Computed values

| compound | symmetry | case | functional | remark | result | experiment |
|---|---|---|---|---|---|---|
| YRuGe3 | I4mm | - | r2SCAN | without LO-TO splitting | ω_max(Γ) 300 cm⁻¹ | - |
| TiV4W | F-43m | - | LDA | - | density of states N(E) averaged over approximately EF ± 0.2 eV 1.556 states/eV per atom | - |
| RbPdH3 | P6_3/mmc | - | LDA | - | heat of formation -0.4 eV/atom | - |
| InAlS3 | R3c | - | r2SCAN | - | bulk modulus 91 GPa | - |
| InGa2P2As | I-4m2 | pressure: 2 GPa | HSE06 | - | computed smallest valence-to-conduction band gap at the same k-point 1.755 eV | - |
| RbClF2 | R-3m | - | r2SCAN | - | lowest optical phonon frequency at Γ (imaginary shown as negative) 62.62 cm⁻¹; relative permittivity εr (electronic contribution, averaged over directions) 2.008; long-wavelength index of refraction (isotropic average) 1.417; extraordinary minus ordinary refractive index 0.236 | - |
| BaMg3Te4 | Pm-3m | - | LDA | doubtful: the cell and its end members may not have kept one structure | ΔH_mix relative to BaTe (Fm-3m) and MgTe (Fm-3m) 213.1 meV atom⁻¹ | - |
| samarium oxybromide (SmOBr) | P4/nmm | - | GAM | - | density of states N(E) averaged over approximately EF ± 0.4 eV 2.579 states/eV per atom; spin polarization around the Fermi energy 98.72 %; highest spin moment of any atom 5.392 μ_B | - |
| MgPd2Ga | Fm-3m | - | PET-OMAD-S (machine-learned potential) | without LO-TO splitting | ω_max(Γ) 288 cm⁻¹ | - |
| beta-V2O5 | P21/m | +2.4% biaxial strain in the (001) plane, other dimensions held | LDA | - | total energy per atom referenced to zero strain 12.24 meV atom⁻¹; avg. in-plane stress (+ = tension) 7.094 GPa | - |
| SbAs3O2S4 | Cm | - | HSE06+D3(BJ) | - | computed E_gap 1.9 eV | - |
| LaScN2 | Cmmm | - | HSE06 | - | heat of formation -1.5 eV/atom | - |
| Ru4NiPdAl4 | Amm2 | uniaxial strain ε = -1.5% along [001] | r2SCAN | - | computed E_gap 0.0 eV | - |
| Rb2CaThS4 | P2/m | - | MACE-MPA-0 (machine-learned potential) | - | lowest optical phonon frequency at Γ (imaginary shown as negative) 55.85 cm⁻¹ | - |
| Ti2Te | I4/mmm | - | r2SCAN | - | ρλ perpendicular to the c-axis 13.05 10⁻¹⁶ Ω m²; ρλ along the c-axis 10.38 10⁻¹⁶ Ω m² | - |
| AuSiAs | R3m | - | RPA@r2SCAN | - | heat of formation 0.0 eV/atom | - |
| BaPdCuGa | R3m | +3% biaxial strain in the (0001) plane, other dimensions held | AM05 | - | density of states N(E) averaged over approximately EF ± 0.2 eV 0.603 states/eV per atom; mean Fermi speed 5.010 10⁵ m/s; total energy per atom referenced to zero strain 20.96 meV atom⁻¹; avg. in-plane stress (+ = tension) 4.751 GPa | - |
| TaAgZn2 | P4mm | in the TaCuZn2 lattice | r2SCAN | - | average distance from each atom to its closest neighbor 2.589 angstrom; ⟨d⟩ from the Ag site to its 12 NNs 2.779 angstrom | - |
| In2Au3As5 | R3m | - | PBEsol | - | heat of formation 0.1 eV/atom | - |
| AgTlS | P-6m2 | - | r2SCAN | - | density ρ 7.786 g/cm^3; average distance from each atom to its closest neighbor 2.795 angstrom; cell length a 4.345 angstrom; c-axis lattice parameter 4.491 angstrom; ⟨d⟩ from the Ag site to its 3 NNs 2.509 angstrom | - |
| N4I3BrCl4 | P-1 | - | HSE06+D3(BJ) | - | bulk modulus 6 GPa | - |
| BaPd2Sn2 | C2/m | +2.4% uniaxial strain along [100] | optB88-vdW | - | density of states N(E) averaged over approximately EF ± 0.2 eV 0.537 states/eV per atom | - |
| wurtzite zinc sulfide | P6_3mc | - | r2SCAN | - | average κL at 300 K 38.18 W/mK; phonon thermal conductivity κph in the plane normal to c at 300 K 38.02 W/mK; c-axis lattice thermal conductivity at 300 K 38.48 W/mK; average κL at 300 K (isotopically pure) 42.28 W/mK | ZnS (F-43m): thermal conductivity 27 W/(m K) (m-ZnS grade), thermal conductivity 18.6 W/(m K) (polycrystal, 99.99% dense, 300 K, steady-state longitudinal heat flow); ZnS (wurtzite, P63mc): thermal conductivity 27 W/(m K) (in the basal plane) |
| Hf2V3Pt | R-3m | - | r2SCAN | - | heat of formation -0.5 eV/atom | - |